Volume: calculated and measured

CaBi6O4(PO4)4 (P-1)
- calculated, r2SCAN: 13.52 Å³/atom
- calculated, HSE06: 13.69 Å³/atom
- calculated, r2SCAN+rVV10: 13.24 Å³/atom
- expt.: 13.41 Å³/atom (293 K, diffraction)

NaZn4Sb3 (P63/mmc)
- calculated, r2SCAN+rVV10: 24.26 Å³/atom
- calculated, PBEsol: 24.15 Å³/atom
- calculated, r2SCAN: 24.8 Å³/atom
- expt.: 24.94 Å³/atom (295 K, diffraction)

KC4ON3H2 (P21/c)
- calculated, r2SCAN+rVV10: 13.21 Å³/atom
- expt.: 13.88 Å³/atom (298 K, diffraction)

CuTe2I (P21/c)
- calculated, HSE06+D3: 28.89 Å³/atom
- calculated, PBE: 35.3 Å³/atom
- calculated, PBEsol: 30.27 Å³/atom
- calculated, r2SCAN+D3: 31.43 Å³/atom
- calculated, r2SCAN+rVV10: 31.35 Å³/atom
- expt.: 30.99 Å³/atom (diffraction)

AgHg2PO4 (Pbam)
- calculated, r2SCAN: 15.63 Å³/atom
- expt.: 15.33 Å³/atom (diffraction)

C10H18N8NiO2 (P-1)
- calculated, r2SCAN+rVV10: 8.3 Å³/atom
- expt.: 8.68 Å³/atom (100 K, diffraction)

KInTe2 (I4/mcm)
- calculated, the RPA on the volume (on PBEsol's orbitals): 33.74 Å³/atom
- calculated, HSE06: 35.44 Å³/atom
- calculated, PBEsol: 33.31 Å³/atom
- calculated, PBE: 36.08 Å³/atom
- calculated, r2SCAN: 35.21 Å³/atom
- expt.: 33.53 Å³/atom (diffraction)
- expt.: 33.78 Å³/atom (296 K, diffraction)

C2H8N10O4 (P21/c)
- calculated, r2SCAN+rVV10: 8.2 Å³/atom
- expt.: 8.45 Å³/atom (20 K, diffraction)
- expt.: 8.52 Å³/atom (100 K, diffraction)

Sr3Al2O5Cl2 (P212121)
- calculated, r2SCAN: 17.42 Å³/atom
- expt.: 17.43 Å³/atom (diffraction)

Chevrel-phase PbMo6S8
- calculated, LDA: 17.87 Å³/atom
- calculated, PBEsol: 18.19 Å³/atom
- calculated, PBE: 19.23 Å³/atom
- calculated, GFN1-xTB (tight binding): 19.82 Å³/atom
- calculated, r2SCAN: 19.2 Å³/atom
- expt.: 18.63 Å³/atom (diffraction)

C9H7NaO7 (P-1)
- calculated, r2SCAN+D3(BJ): 9.657 Å³/atom
- calculated, r2SCAN+rVV10: 9.55 Å³/atom
- calculated, PBEsol: 10.15 Å³/atom
- calculated, r2SCAN: 9.997 Å³/atom
- calculated, PET-OMAD-S (machine-learned potential): 10.18 Å³/atom
- expt.: 10.08 Å³/atom (296 K, diffraction)

Ta3I7 (Cmce)
- calculated, r2SCAN+rVV10: 34.72 Å³/atom
- calculated, rev-vdW-DF2: 34.49 Å³/atom
- expt.: 34.08 Å³/atom (diffraction)
- expt.: 33.87 Å³/atom (diffraction)

TbIrSi (Pnma)
- calculated, r2SCAN: 17.96 Å³/atom
- calculated, PBEsol: 17.59 Å³/atom
- expt.: 17.88 Å³/atom (diffraction)

BaZnO2 (P3121)
- calculated, r2SCAN: 16.79 Å³/atom
- calculated, LDA: 16.09 Å³/atom
- calculated, PBEsol: 16.45 Å³/atom
- calculated, PBE0: 16.81 Å³/atom
- calculated, BEEF-vdW: 17.62 Å³/atom
- expt.: 17.00 Å³/atom (diffraction)
- expt.: 16.84 Å³/atom (diffraction)

PbBeF4 (Pnma)
- calculated, r2SCAN+rVV10: 12.38 Å³/atom
- calculated, r2SCAN: 12.68 Å³/atom
- calculated, rev-vdW-DF2: 14.48 Å³/atom
- expt.: 12.91 Å³/atom (diffraction)

Sr4Fe6O13 (Iba2)
- calculated, r2SCAN+U: 12.67 Å³/atom
- calculated, HSE06: 12.65 Å³/atom
- expt.: 12.73 Å³/atom (diffraction)